Computed values

Task: estimate the r²SCAN+rVV10 result for magnesium hexafluorogermanate [R-3].
Answer: calculated band gap 7.2 eV

Task: estimate the r²SCAN+rVV10 result for RhSbS [P2<sub>1</sub>3].
Answer: negative of the reaction energy for O<sub>2</sub> uptake 3.80 eV per molecule and first-step O<sub>2</sub> uptake by mass 12.5 %

Q: What does HSE06 give for strontium trisulfide [Aea2]?
A: The ΔH<sub>f</sub> is -1.1 eV per atom.

Task: estimate the HSE06 result for Sr<sub>3</sub>Fe<sub>2</sub>O<sub>5</sub> [Immm].
Answer: calculated minimum vertical gap between the valence and conduction bands 2.31 eV

Task: estimate the r2SCAN result for alpha-gallium phosphate [P3<sub>1</sub>21].
Answer: electronic contribution to the dielectric constant from r2SCAN 2.60
When it is measured, the electronic permittivity is 2.57 (optical).

Task: estimate the the RPA on the volume (on PBEsol's orbitals) result for KNaLaNbO<sub>5</sub> [P4/nmm].
Answer: V<sub>RPA</sub> 15.42 Å³ per atom
When it is measured, the volume is 15.55 Å³/atom (diffraction).

Task: estimate the r²SCAN+D4 result for a (011)-oriented P<sub>4</sub>Se<sub>5</sub> surface [Pna2<sub>1</sub>].
Answer: surface energy γ 0.1 J/m^2

Q: What does r²SCAN+rVV10 give for a (11-21)-oriented rubidium magnesium iodide surface [P6<sub>3</sub>/mmc]?
A: The surface energy γ is 0.2 J/m^2.